[GGA-PBE] CoAg in R-3m, no. 166: volume = 14.6 Å^3/atom
[PET-OMat-S+D3(BJ) (machine-learned potential)] RbBe2BO3F2 in R32, -2.4% biaxial strain in the (0001) plane: E_strained − E_unstrained = 11.99 meV/atom, average of the two in-plane principal stresses (tension taken as positive) = -6.428 GPa
[r²SCAN] WZrS4, sheet: density of electronic states g(E) within roughly 0.2 eV on either side of the Fermi level = 0.524 states/eV per atom
[GGA-PBEsol] Co in Fm-3m, no. 225: density of electronic states g(E) within roughly 0.2 eV on either side of the Fermi level = 1.144 states/eV per atom, mean magnitude of the group velocity on the Fermi surface = 3.727 10⁵ m/s, near-E_F spin polarization = -73.64 %, G_VRH = 118.2 GPa, Young's modulus E in the Hill approximation = 305.9 GPa, elastic constant C11 = 341.7 GPa; vs experimental value: Young's modulus 199.7 GPa (β (fcc), 298 K), C11 225 GPa (298 K); Co (ε, hexagonal, P63/mmc): shear modulus 76 GPa
[r²SCAN] InBSF4 in F-43m, no. 216, fixed InBSeF4 cell (remark: doubtful): density of electronic states g(E) within roughly 0.2 eV on either side of the Fermi level = 0.097 states/eV per atom
[GGA-PBEsol] CsCl-type LaHg: density of electronic states g(E) within roughly 0.2 eV on either side of the Fermi level = 1.371 states/eV per atom, mean magnitude of the group velocity on the Fermi surface = 3.557 10⁵ m/s, isotropically averaged Drude plasma energy = 4.904 eV, direction-averaged ρλ = 10.04 10⁻¹⁶ Ω m²
[GGA-PBE] HfSnTe4 in I-4 (remark: doubtful: the gap is so narrow that the bands may be inverted): directional harmonic mean hole mass ⟨1/m_h*⟩⁻¹ = 0.493 mₑ
[GGA-PBE] Li4AgBr5 in R-3m, on the lattice of Li4AgCl5: calculated direct band gap = 3.406 eV
[PBEsol+D3] Na3SI in R3m, no. 160: enthalpy of formation = -1.36 eV atom⁻¹
[GGA-PBEsol] Ga3As2Sb in Imm2, no. 44, -3% biaxial strain in (100), no Poisson relaxation: E_strained − E_unstrained = 23.75 meV/atom, average of the two in-plane principal stresses (tension taken as positive) = -5.377 GPa
[HSE] Pb3HfTi2O9 in P4/mmm, no. 123 (remark: doubtful: the step to a band edge, which was taken from another method's bands, may not hold here): calculated direct band gap = 2.987 eV
[MACE-MPA-0 (machine-learned potential)] Bi2FeInO6 in R3, no. 146: bulk modulus B_0 = 95 GPa
[GGA-PBE] Sn3Se4S2, sheet, +2% uniaxial strain in its plane, at right angles to a shortest lattice vector: IP = 6.28 eV
[DFT-LDA] SrHfMn2Ga10 in Pmmm, no. 47: D_calc = 7.752 g/cc, average nearest-neighbour interatomic distance = 2.541 Å, lattice constant a = 4.131 Å, b lattice parameter = 6.713 Å, lattice constant c = 8.289 Å, average Mn-site bond length (8 nearest neighbors) = 2.428 Å
[PET-OMAD-S (machine-learned potential)] Ga4Sb3P in P-43m, no. 215: frequency of the lowest Γ-point optical mode (negative values denote imaginary frequencies) = 56.66 cm^-1
[GGA-PBE] CsTe2O6 in Fd-3m, on the lattice of CsSe2O6: density of electronic states g(E) within roughly 0.4 eV on either side of the Fermi level = 0.095 states/eV per atom
[vdW-DF-cx] LiAsBr4 in C2/m, no. 12 (remark: without LO-TO splitting): highest-frequency Γ mode without LO–TO splitting = 313 cm^-1
[GGA-PBEsol] SnSiO4 in Cmmm, no. 65: frequency of the lowest Γ-point optical mode (negative values denote imaginary frequencies) = 134.9 cm^-1, average high-frequency dielectric constant = 4.078
[GGA-PBE] BaTiO3 in C222_1, no. 20, under uniaxial strain of +1.5% in the [001] direction: longest O–neighbour distance in the first coordination sphere = 2.009 Å, mean transverse strain ε_trans = -0.222 %
[r2SCAN+D3(BJ)-ATM] La4N2O3 in Pnnm, no. 58: volume = 17.4 Å^3/atom
[GGA-PBEsol] BaPd2Bi2 in P4/mmm, no. 123 (remark: without LO-TO splitting): highest-frequency Γ mode without LO–TO splitting = 167 cm^-1
[GGA-PBE] WS2, two-dimensional (2D) nanosheet, uniaxially strained in-plane by +2%, normal to a shortest lattice vector: E_vac − E_CBM = 4.04 eV
[GGA-PBEsol] Ta3CN2 in Amm2, no. 38: volume = 11.5 Å^3/atom
[GGA-PBEsol] NiCuMg in P3m1, no. 156: density of electronic states g(E) within roughly 0.2 eV on either side of the Fermi level = 0.626 states/eV per atom
[GGA-PBEsol] GaAs in F-43m, no. 216, fixed GaP cell: ε(0) = 13.2; vs experimental value: unstrained GaAs (cubic, F-43m): static permittivity 12.8 (298 K)
[GGA-PBE] TaWMo2 in P2/m, no. 10: frequency of the lowest Γ-point optical mode (negative values denote imaginary frequencies) = 142.1 cm^-1
[GGA-PBE] Ga4Al3P7 in R3m, no. 160, (0001) in-plane biaxial strain of -1%: (0001) out-of-plane strain = 0.484 %
[r²SCAN] W3Re in P2/m, no. 10 (remark: doubtful: it includes the strain energy of another functional's geometry): enthalpy of formation = 0.04 eV atom⁻¹
[WC] BiSbSe2Te, sheet, +1% uniaxial strain along a shortest lattice vector: calculated direct band gap = 1.149 eV
[GGA-PBEsol] CrN in I4/mmm, +2.25% shear strain between [110] and [001]: largest on-site spin moment = 2.174 μB, E_strained − E_unstrained = 1.144 meV/atom, τ = 1.934 GPa; vs experimental value: unstrained CrN (NaCl type): ordered moment 2.4 μB (for Cr, low temperature, neutron diffraction)
[SCAN] ZrTiO4 in Pc, no. 7, (010) in-plane biaxial strain of -3.6%: calculated bandgap energy = 3.14 eV; vs experimental value: unstrained ZrTiO4 (alloy, Pbcn): band gap 3.65 eV (diffuse reflectance at room temperature)
[GFN1-xTB (tight binding)] GeSi2 in Imma, no. 74, at a pressure of 4.5 GPa: volume = 21.6 Å^3/atom